## ZnCdTe₂ (space group R3m, #160), -2% biaxial strain in the (0001) plane
PET-OMat-S (machine-learned potential) results
average volume per atom: 32.0 Å^3/atom

## NaRbCO₃ (space group P3m1, #156)
DFT (PBEsol) results
average volume per atom: 15.8 Å^3/atom

## SnGe₂SiO₈ (space group C2, #5)
DFT (PBEsol) results
average volume per atom: 15.3 Å^3/atom

## SnSiC₂ (space group P6₃mc, #186), -1.6% biaxial strain in the (0001) plane
PBE+D3(BJ) results
average volume per atom: 12.9 Å^3/atom

## AlGaAsSb (space group P3m1, #156), +2% biaxial strain in the (0001) plane
DFT (PBEsol) results
average volume per atom: 26.5 Å^3/atom

## Rh₂₀Fe₃B₆ (space group Fm3̄m, #225)
DFT (PBE) results
average volume per atom: 12.4 Å^3/atom

## MgTaO3 (space group Pm-3m)
SCAN results
average volume per atom: 12.4 Å^3/atom

## shandite-type Sn₂Ni₃S₂ (space group R3̄m, #166), +1% biaxial strain in the (11-20) plane
vdW-DF2 results
average volume per atom: 20.1 Å^3/atom
experimental value: unstrained Sn2Ni3S2 (R-3m): volume 16.19 Å³/atom (diffraction)